Simulation summary

According to r²SCAN, YIrB (P-6m2) has an average imaginary part of the interband relative permittivity (800–2500 nm) of 22. According to r²SCAN, ZrPdZn (Immm) has an interband contribution to ε2 at 0.5 eV of 59, an interband contribution to ε2 at 0.75 eV of 33, an interband contribution to ε2 at 1 eV of 28, an interband contribution to ε2 at 1.25 eV of 29, an interband contribution to ε2 at 1.5 eV of 37 and an interband contribution to ε2 at 2 eV of 26. According to r²SCAN, Ga2CrSb2 (Ibam, #72) has a largest on-site spin moment (sphere-integrated) of 2.38 Bohr magnetons. Experimentally, Ga2CrSb2 (orthorhombic Iba2) has an ordered moment of 1.5 μB (ceramic, for Cr, SQUID magnetometry). According to r²SCAN, W2YNaO8 (I-4, #82) has an Y 4d PDOS per atom integrated over occupied states of 1.1, a band center ε_4d − E_VBM of occupied Y states of -3.08 eV, a W 5d PDOS per atom integrated over occupied states of 3.1, a band center ε_5d − E_VBM of occupied W states of -3.82 eV, an O 2p PDOS per atom integrated over occupied states of 4.8 and a band center ε_2p − E_VBM of occupied O states of -2.17 eV. At the r²SCAN+rVV10 level, Y2Te2S (Ibam) shows a volume of 29.2 Å^3/atom. According to r²SCAN+rVV10, RbTe6 (C2/c, #15) has a tellurium 5s density of states at the Fermi energy per eV per tellurium atom of 0.008 and a tellurium 5p density of states at the Fermi energy per eV per tellurium atom of 0.14. At the r²SCAN level, In4Ag4Sr (I4/m, #87) shows a strontium 4d density of states at the Fermi energy per eV per strontium atom of 0.48, a silver 4d density of states at the Fermi energy per eV per silver atom of 0.036, an indium 5s density of states at the Fermi energy per eV per indium atom of 0.090 and an indium 5p density of states at the Fermi energy per eV per indium atom of 0.35. According to r²SCAN+rVV10, C3H12Ga2N2Se7 (P2_1, #4) has a N 2p PDOS per atom integrated over occupied states of 3.8, a band center ε_2p − E_VBM of occupied N states of -8.98 eV, a H 1s PDOS per atom integrated over occupied states of 0.6, a band center ε_1s − E_VBM of occupied H states of -7.19 eV, a Ga 4s PDOS per atom integrated over occupied states of 1.0 and a band center ε_4s − E_VBM of occupied Ga states of -7.02 eV. At the r²SCAN level, TiCrGaC (P-3m1) shows a titanium 3d density of states at the Fermi energy per eV per titanium atom of 0.50, a chromium 3d density of states at the Fermi energy per eV per chromium atom of 0.57, a gallium 4s density of states at the Fermi energy per eV per gallium atom of 0.031, a gallium 4p density of states at the Fermi energy per eV per gallium atom of 0.25 and a carbon 2p density of states at the Fermi energy per eV per carbon atom of 0.070. At the r²SCAN level, Y2LaP3 (P-3m1, #164) shows a lightness (L*) of 65, a CIE 1976 a* coordinate of 2, a yellowness (b*) of 1 and a chroma (C*ab) of 2. According to r²SCAN+U, Fe3AgCs2F12 (P-1, #2) has a conduction-band density-of-states effective mass of 7.9 m0, a Nc at 300 K of 5.5e+20 cm⁻³, a separation between the lowest conduction band and the next one of the same spin of 0.09 eV, an opposite-spin CB edge relative to the overall CB minimum of 0.18 eV, a hole eff. mass of 18 m0 and a hole DOS mass mdh of 15 m0. According to r²SCAN, Ni3Co5 (I-4m2, #119) has a shortest Co–Ni bond length of 2.44 angstrom, a nearest-neighbour Ni–Ni distance of 2.44 angstrom and a nearest-neighbour Co–Co distance of 2.45 angstrom. At the r²SCAN level, Sn2GaCoTe (P4/mmm, #123) shows an absorption cross section per particle volume (C_abs/V) for a small sphere immersed in water, 400 to 700 nm of 6.3 μm²/μm³ and an absorption cross section per particle volume (C_abs/V) for a small sphere immersed in water, 700 to 1350 nm of 1.5 μm²/μm³. At the r²SCAN with spin–orbit coupling level, double perovskite NbInBa2O6 shows an electronic band gap at the r2SCAN+SOC level of 4.04 eV. At the r²SCAN level, Al3PdCa3Si2 (P-62m, #189) shows an E_f of -0.62 eV atom⁻¹. At the r²SCAN shifted to the HSE06 gap level, AgErS2 (I4_1md, #109) shows an ordinary index no at 589 nm (E ⊥ c) of 2.76 and a c-axis refractive index at 589 nm of 2.65.